Calculated properties

Co₃Cu₂ [P3m1, No. 156], biaxial ε_∥ = -1%, (0001) plane / PBE / total magnetic moment per atom 0.94 Bohr magnetons per atom
Fe₂Pd₃Ag₃ [P4mm, No. 99], lattice fixed to that of Fe₂Co₃Ag₃ / PBEsol / total magnetic moment per atom 0.91 Bohr magnetons per atom
MgCd₂CoO₄ [R3m, No. 160] / PBEsol (remark: not the ground state) / total magnetic moment per atom 0.38 Bohr magnetons per atom
LuPrSn6 [P4/mmm] / PBE / total magnetic moment per atom 0.30 Bohr magnetons per atom
CoZnOS [P3m1] / LDA+U / total magnetic moment per atom 0.75 Bohr magnetons per atom
FePtNi₆ [Cmcm, No. 63] / PBEsol / total magnetic moment per atom 0.86 Bohr magnetons per atom
Co₅Pd₃Si₂Ge₂ [Pmm2, No. 25], at 4.5 GPa / RPBE / total magnetic moment per atom 0.14 Bohr magnetons per atom
MnRh₂O₄ [Fd3̄m, No. 227] / PBEsol / total magnetic moment per atom 0.00 Bohr magnetons per atom
Pr₂TiAlO₆ [R3̄, No. 148], ε_[0001] = +0.5%, uniaxial / r2SCAN / total magnetic moment per atom 0.50 Bohr magnetons per atom
MnB2 [P6/mmm], -2.4% biaxial strain in the (11-20) plane / PBE (remark: not the ground state) / total magnetic moment per atom 0.57 Bohr magnetons per atom; vs experiment: unstrained MnB2 (AlB2 type, P6/mmm): saturation moment per atom 0.0833 μB (bulk magnetic measurements)
cubic perovskite BaRuO₃, ε_[111] = +1%, uniaxial / revPBE (remark: doubtful) / total magnetic moment per atom 0.34 Bohr magnetons per atom; vs experiment: unstrained BaRuO3 (3C cubic perovskite, Pm-3m): saturation moment per atom 0.16 μB
VSn₂Se₆ [P3̄m1, No. 164], [11̄00], [0001] shear strain component = +3.38% / PBE+D3(BJ) / total magnetic moment per atom 0.13 Bohr magnetons per atom
CoPtPdAg [Pmmm, No. 47] / PBE / total magnetic moment per atom 0.68 Bohr magnetons per atom
Fe3Co2Ni7 [Pmmm], -3% biaxial strain in the (001) plane, other dimensions held / PBE / total magnetic moment per atom 1.28 Bohr magnetons per atom
CrIr₃Si₄ [R3, No. 146] / PBE / total magnetic moment per atom 0.08 Bohr magnetons per atom
GdGa2AlO6 [R3], on the lattice of InGa2AlO6 / HSE06 / total magnetic moment per atom 0.70 Bohr magnetons per atom
Ca₃CoNiO₆ [R3̄c, No. 167] / r2SCAN / total magnetic moment per atom 0.27 Bohr magnetons per atom
MnMoN2 [P-6m2], +1% biaxial strain in the (11-20) plane / PBEsol / total magnetic moment per atom 0.00 Bohr magnetons per atom
MgRuO3 [R-3] / PBEsol / total magnetic moment per atom 0.00 Bohr magnetons per atom
Tl₂NiAlF₇ [Imma, No. 74] / r2SCAN / total magnetic moment per atom 0.00 Bohr magnetons per atom
Mn₂GaB₂ [Cmmm, No. 65] / PBEsol / total magnetic moment per atom 0.15 Bohr magnetons per atom
PtFe [I4₁/amd, No. 141] / LDA / total magnetic moment per atom 1.60 Bohr magnetons per atom; vs experiment: PtFe (L1_0, P4/mmm): saturation moment per atom 1.7 μB (approximate value, magnetometry)
FePt3 [P4/mmm], +1% biaxial strain in the (001) plane / PBEsol / total magnetic moment per atom 0.00 Bohr magnetons per atom; vs experiment: unstrained FePt3 (disordered, Fm-3m): saturation moment per atom 1 μB (disordered by plastic deformation, 24.9 at.% Fe)
GdRu₃ [Pm3̄m, No. 221] / LDA / total magnetic moment per atom 1.59 Bohr magnetons per atom